## MgSb4Te7 (P-3m1)
HSE06 results
theoretical minimum direct energy gap: 0.57 eV
theoretical Eg^SOC: 0.11 eV
theoretical direct gap Eg,dir with spin-orbit coupling included: 0.11 eV

## CuNi2F6 (P42/mnm, tetragonal)
HSE06 results
theoretical minimum direct energy gap: 4.15 eV

## AgBi2PdO6 (R3)
HSE06 results
theoretical minimum direct energy gap: 0.60 eV

## SrLaS2F (P4/nmm)
HSE06 results
theoretical minimum direct energy gap: 1.13 eV
theoretical Eg^SOC: 1.09 eV

## BaCoOS (Cmcm, orthorhombic)
HSE06 results
theoretical minimum direct energy gap: 3.22 eV
expt.: band gap 1.3 eV (single crystal, 295 K, optical conductivity from reflectance)

## NaGaP (C2/m, monoclinic)
r2SCAN results
theoretical minimum direct energy gap: 1.09 eV

## Na6CdO4 (P42/nmc, tetragonal)
HSE06 results
theoretical minimum direct energy gap: 2.85 eV
theoretical Eg^SOC: 2.83 eV

## ZnScInF6 (P312, trigonal)
HSE06 results
theoretical minimum direct energy gap: 5.06 eV
theoretical Eg^SOC: 4.88 eV